| Compound | Symmetry | Case | Theory | Remark | Result | observed |
|---|---|---|---|---|---|---|
| ordered Si0.5Ge0.5 | Amm2 | in the unit cell of SiSn | HSE06 | without LO-TO splitting | highest phonon wavenumber at q = 0 (without LO–TO splitting) 368 cm-1 | Si0.5Ge0.5 (diamond-type random alloy, Fd-3m): highest zone-centre phonon 490 cm⁻¹ (film, 300 K, Raman scattering) |
| AgAu4Mg2 | I4/mmm | - | PET-OMat-S (machine-learned potential) | - | enthalpy of formation -0.35 eV per atom | - |
| CaCu4Tl | F-43m | - | PBEsol | without LO-TO splitting | highest phonon wavenumber at q = 0 (without LO–TO splitting) 249 cm-1 | - |
| Hg3La2Sr | P4/mmm | - | HSEsol | - | electronic density of states near the Fermi level (within about 0.2 eV) 0.777 states/eV per atom | - |
| KRhSSe | R3m | - | MS2 | - | calculated Eg^dir 1.627 eV | - |
| Al2As2GaP | I-4m2 | uniaxially strained by -2% along [001] | PBEsol | - | mean atomic volume 21.8 A^3/atom | - |
| ordered MoS0.5SeTe0.5 | Pm | +1% equibiaxial strain in (001) | r2SCAN+D3(BJ) | - | mean atomic volume 21.4 A^3/atom | - |
| aluminum niobate | P2/c | - | r²SCAN | - | mass per unit volume 5.078 g cm⁻³; average nearest-neighbor distance 1.890 angstrom; a-axis lattice constant 4.540 angstrom; unit-cell parameter b 5.447 angstrom; lattice constant c 4.866 angstrom; lattice angle β of the conventional cell 91.90 degrees | - |
| LuZrCu2Ga2 | P-6m2 | - | PBEsol | doubtful: two programs disagree under PBEsol | unscreened plasma energy averaged over polarisation directions 3.483 eV; unscreened plasma frequency along c 3.760 eV; orientationally averaged ρλ figure of merit 13.92 10⁻¹⁶ Ω m²; ρλ along the c-axis 10.17 10⁻¹⁶ Ω m² | - |
| Ga3BNAs3 | Pmm2 | - | PBEsol | - | enthalpy of formation -0.07 eV per atom | - |
| CoFe2Pd | Cmmm | - | PBEsol | - | magnetization M 1.83 Bohr magnetons per atom | - |
| BiCuOTe | P4/nmm | - | r²SCAN | - | mean atomic volume 19.5 A^3/atom | - |
| Ba3OSe2 | P-3m1 | - | MACE-MPA-0 (machine-learned potential) | without LO-TO splitting | highest phonon wavenumber at q = 0 (without LO–TO splitting) 273 cm-1 | - |
| indium niobate | P21212 | - | revTPSS | - | calculated Eg^dir 2.432 eV | - |
| Al8CoNi2Pt | C2/m | - | PET-OMat-S (machine-learned potential) | - | Voigt–Reuss–Hill shear modulus 15.05 GPa; Young's modulus (Voigt–Reuss–Hill average) 43.26 GPa; Γ-point frequency of the computational cell's topmost phonon branch 361.8 cm-1; Poisson's ratio (Voigt–Reuss–Hill average) 0.437; longitudinal sound speed in the polycrystalline material 4.821 km/s; polycrystalline transverse sound velocity 1.609 km/s | - |
| Ga5IrZr | P4/mmm | - | PET-OMat-S (machine-learned potential) | - | second-order elastic constant C44 51.54 GPa; Poisson's ratio (Voigt–Reuss–Hill average) 0.306; longitudinal sound speed in the polycrystalline material 4.504 km/s; polycrystalline transverse sound velocity 2.379 km/s; θD from the mean sound velocity 304.8 K | - |
| Cd2Ag3 | Immm | -4.5% uniaxial strain along [001] | PBEsol | - | calculated bandgap energy 0.00 eV | - |
| trigonal BaSi2 | P-3m1 | -1.5% biaxial strain in the (11-20) plane | HSE06 | - | electronic density of states near the Fermi level (within about 0.2 eV) 0.242 states/eV per atom | - |
| Ba2LaNbO6 | I4/m | - | HSE06 | - | calculated bandgap energy 4.60 eV | - |
| HfRuCoAl | F-43m | - | PBEsol | - | enthalpy of formation -0.69 eV per atom | - |
| W2IrCuAl2 | F222 | - | HSE06 | - | calculated bandgap energy 0.00 eV | - |
| Al2Ti | Cmmm | +2.25% shear deformation between [100] and [001] | HSE06 | without LO-TO splitting | highest phonon wavenumber at q = 0 (without LO–TO splitting) 365 cm-1 | - |
| CdF6Na2 | Fm-3m | - | LDA | - | enthalpy of formation -2.01 eV per atom | - |
| Li2NaP | Fm-3m | - | QSGW | - | calculated bandgap energy 2.97 eV | - |
| ordered Ge0.25Si0.75 | P2/m | under biaxial strain of -1.5% in the (010) plane, other dimensions fixed | GFN1-xTB (tight binding) | without LO-TO splitting | highest phonon wavenumber at q = 0 (without LO–TO splitting) 468 cm-1 | Ge0.25Si0.75 (diamond-type random alloy, Fd-3m): highest zone-centre phonon 502 cm⁻¹ (film, 300 K, Raman scattering) |
| MgO8P2Sn | C2/m | -1% equibiaxial strain in (100) | PBEsol | without LO-TO splitting | highest phonon wavenumber at q = 0 (without LO–TO splitting) 1224 cm-1 | - |
| Ruddlesden-Popper Sr2TiO4 | I4/mmm | +1.5% shear strain between [100] and [001] | r²SCAN | - | E_strained − E_unstrained 0.696 meV/atom; shear stress σs 1.092 GPa | - |
| BiBr3Sr3 | Pm-3m | - | HISS | - | calculated Eg^dir 2.466 eV; mh* (harmonic average over directions) 0.343 m₀; Voigt–Reuss–Hill shear modulus 17.22 GPa; Young's modulus (Voigt–Reuss–Hill average) 42.56 GPa; second-order elastic constant C11 65.32 GPa; second-order elastic constant C12 7.65 GPa | - |
| Mo5Ta4 | P-3m1 | - | EAM (force field) | - | mean atomic volume 16.6 A^3/atom | - |
| stannite copper cobalt tin selenide | - | - | SCAN+rVV10 | - | magnetization M 0.00 Bohr magnetons per atom | - |
| TlGaCl6 | R-3 | - | PBEsol | doubtful | static relative permittivity 21.3 | - |
| GeNNa | P63mc | - | AM05 | - | mean atomic volume 14.2 A^3/atom | - |